Calculated properties

Q: What does r2SCAN give for Cu₂KO₄Y in No. 123?
A: The largest local moment is 0.47 μB, the saturation magnetization is 0.00 T and the ferromagnetic stabilization energy relative to the lowest competing magnetic order is -40 meV per magnetic atom.

Task: estimate the r2SCAN+rVV10 result for Cr₂NiS₂Se₂ in No. 12.
Answer: largest local moment 2.67 μB, saturation magnetization 0.00 T and ferromagnetic stabilization energy relative to the lowest competing magnetic order -50 meV per magnetic atom

Q: What does HSE06 give for ScSe₂Tl in No. 166?
A: The calculated smallest direct gap is 1.94 eV and the calculated SOC-corrected band gap is 0.88 eV.

Task: estimate the r2SCAN result for Br₂CsI in No. 166 (remark: without LO-TO splitting).
Answer: ω_max(Γ) 163 cm⁻¹

Task: estimate the HSE06 result for FeSeS in P21/c.
Answer: calculated smallest direct gap 2.37 eV

Q: What does r2SCAN+rVV10 give for In₂O₇Tl₂V₂ in No. 164?
A: The net spin moment is 0.0 μB per atom.

Q: What does r2SCAN+U give for K₃NaNi₂O₈ in No. 164?
A: The volumetric mass density is 2.98 g/cc and the E_hull (compound itself excluded from the hull) is 369 meV atom⁻¹.

Q: What does r2SCAN+rVV10 give for BaAgSn in P63/mmc?
A: The volumetric mass density is 6.24 g/cc, the E_hull (compound itself excluded from the hull) is 72 meV atom⁻¹, the cohesive energy per atom is 3.48 eV/atom and the electronic DOS g(EF) is 1.04 per eV per atom.

Task: estimate the r2SCAN, for the best-conducting or the mean polarisation result for HfN₂Sc in No. 141.
Answer: lowest plasmon energy (best-conducting or mean polarization) 2.53 eV

Task: estimate the r2SCAN result for Ba₂HfO₆Sb in No. 160.
Answer: formation enthalpy -2.9 eV/atom

Task: estimate the r2SCAN result for GaHgLiMg in No. 216.
Answer: average volume per atom 18 Å³ per atom

Q: What does r2SCAN+rVV10 give for AsTa in No. 109?
A: The formation enthalpy is -0.7 eV/atom.

Task: estimate the r2SCAN+U result for NiCoOF3 in Cm.
Answer: volumetric mass density 4.81 g/cc and E_hull (compound itself excluded from the hull) 78 meV atom⁻¹

Q: What does r2SCAN give for SrHfF6 in Cmme?
A: The volumetric mass density is 5.79 g/cc, the E_hull (compound itself excluded from the hull) is -10 meV atom⁻¹ and the cohesive energy per atom is 5.86 eV/atom.

Q: What does r2SCAN+rVV10 give for F₂Sc in No. 164 (remark: the magnetic order is undecided)?
A: The net spin moment is 0.0 μB per atom.

Q: What does r2SCAN+rVV10 give for ZrTiNi2H6 in Amm2?
A: The volumetric mass density is 5.99 g/cc, the E_hull (compound itself excluded from the hull) is 7 meV atom⁻¹, the cohesive energy per atom is 3.90 eV/atom and the electronic DOS g(EF) is 0.27 per eV per atom.

Task: estimate the r2SCAN+rVV10 result for Br₂NiSe₆ in No. 2.
Answer: volumetric mass density 4.92 g/cc, E_hull (compound itself excluded from the hull) 80 meV atom⁻¹ and cohesive energy per atom 2.83 eV/atom

Task: estimate the r2SCAN, averaged at 300 K result for As₂CuLi₃Mn in No. 25.
Answer: average effective mass of holes 0.72 m0

Q: What does r2SCAN+D4 give for HgMoO4 in Pmn21?
A: The average volume per atom is 15 Å³ per atom.
Experimentally, HgMoO4 (C2/c) has a volume of 13.58 Å³/atom (diffraction).

Q: What does r2SCAN's bands with HSE06's correction to the gap (without spin-orbit coupling) give for NbSe₄Tl₃ in No. 217 (temperature: 600, doping: 21)?
A: The calculated energy gap Eg of the underlying band structure (overlap taken as negative) is 2.62 eV.

Task: estimate the HSE06 result for SrAgAsO4 in Cmcm.
Answer: average volume per atom 15 Å³ per atom

Q: What does HSE06 give for trirutile-type F₆Li₂Ti?
A: The calculated band-gap energy is 6.8 eV.

Q: What does HSE06+D3 give for MgCuAs in Pnma?
A: The average volume per atom is 15 Å³ per atom.
When MgCuAs (P4/nmm) is measured, the volume is 16.31 Å³/atom (diffraction).

Q: What does r2SCAN give for defect chalcopyrite Al₂CdS₄?
A: The average volume per atom is 23 Å³ per atom.
In the lab, Al2CdS4 (I-4) shows a volume of 22.82 Å³/atom (diffraction).